First-principles data

Crystal & Symmetry & Case & lab value & Functional & Remark & Result \\
\hline
orthorhombic ZnSiAsP & I2$_{1}$2$_{1}$2$_{1}$ & temperature: 1000 & - & PET-MAD, by classical dynamics & - & mean CLTE, 300 K to 1000 K (MD, universal potential) 8.1 ppm/K \\
triclinic V(PO$_{4}$)(OH) & P$\bar{1}$ & - & - & r²SCAN+U & - & largest atom-resolved magnetic moment 0.84 Bohr magnetons; spontaneous magnetization 0.14 T; E(lowest non-FM order) − E(FM) 1 meV per magnetic atom \\
hexagonal TmIrSn & P$\bar{6}$2m & - & - & r2SCAN & - & bulk modulus 135 GPa \\
Ca2Ni3O8 & C2/m & - & - & r²SCAN+U & - & V/N 11 A^3/atom \\
V3S & I-42m & - & - & linear response in r²SCAN & - & λ 0.62 \\
tetragonal Ca$_{2}$Bi & I4/mmm & - & - & r²SCAN+rVV10 & - & calculated E$_{g}$ (direct) 0.29 eV; calculated fundamental gap including spin–orbit effects 0.13 eV \\
Rb3Au3P2 & R-3m & - & - & PBEsol, with HSE06's band energies & - & hole weighted mobility μ$_{w}$ (mobility × DOS mass^(3/2)) 33 cm²/(V s); basal-plane hole mobility (tetragonal, trigonal or hexagonal crystal) 9 cm²/(V s) \\
monoclinic Sc$_{2}$ZrN$_{3}$ & C2/m & - & - & r2SCAN & - & rms electron velocity at the Fermi level 8.61 10⁵ m/s; plasma frequency along the a axis 5.59 eV; plasma frequency along the b axis 5.63 eV; plasma frequency ω$_{p}$ along c 5.51 eV \\
langasite-type catangasite & - & - & volume 12.34 Å³/atom (293 K, diffraction) & r²SCANh & - & V/N 12 A^3/atom \\
rhombohedral CaPb$_{3}$Te$_{4}$ & R$\bar{3}$m & - & - & r²SCAN+rVV10 & - & shear modulus of elasticity 26 GPa; Young modulus 65 GPa \\
rhombohedral SnAsTe$_{3}$ & R3m & - & - & optB86b-vdW & - & V/N 30 A^3/atom \\
tetragonal Sc$_{4}$SbTe$_{3}$ & I4/mmm & - & - & r²SCAN+D4, from the optical spectrum & - & free-carrier plasma frequency ω$_{p}$ 4.08 eV \\
tetragonal PbTiO3 & P4mm & - & Young's modulus 81 GPa (298 K) & r²SCAN+U & - & shear modulus of elasticity 43 GPa; Young modulus 108 GPa \\
orthorhombic dihafnium selenide (Hf$_{2}$Se) & Pnnm & - & - & r²SCAN, for the best-conducting or the mean polarisation & above a zero of ε1 at 1.23 eV that is too damped to count & first plasmon energy E$_{p}$ (best-conducting or mean polarisation) 20.04 eV \\
tetragonal CuAl$_{3}$Sb$_{2}$Te$_{2}$ & P$\bar{4}$m2 & - & - & HSE06 & - & a-axis lattice thermal conductivity at 300 K (BTE, HSE06) 16.20 W/(m K); HSE06 phonon thermal conductivity in the b direction at 300 K from Boltzmann transport theory 16.20 W/(m K); lattice thermal conductivity along the c axis at 300 K (BTE, HSE06) 9.66 W/(m K); phonon mean free path at 50% cumulative lattice thermal conductivity at 300 K (BTE, HSE06) 140.3 nm; average lattice thermal conductivity without isotope scattering at 300 K from the Boltzmann transport equation using HSE06 14.38 W/(m K); fractional four-phonon scattering rate Γ$_{4}$/Γ$_{tot}$ of heat-carrying phonons at 300 K from the HSE06 Boltzmann transport equation (BTE) 16.9 % \\
cinnabar-type mercuric selenide & P3$_{2}$21 & - & - & phonons at Γ and the response to a field (r²SCAN+rVV10) & - & DC dielectric constant specified in the AMSET settings 23.1; effective POP energy 12 meV \\